* Ni2CaSi (Pmmn): DFT-PBE volume 17 A^3/atom; vs experiment: Ni2CaSi (P63/mmc): volume 17.16 Å³/atom (diffraction)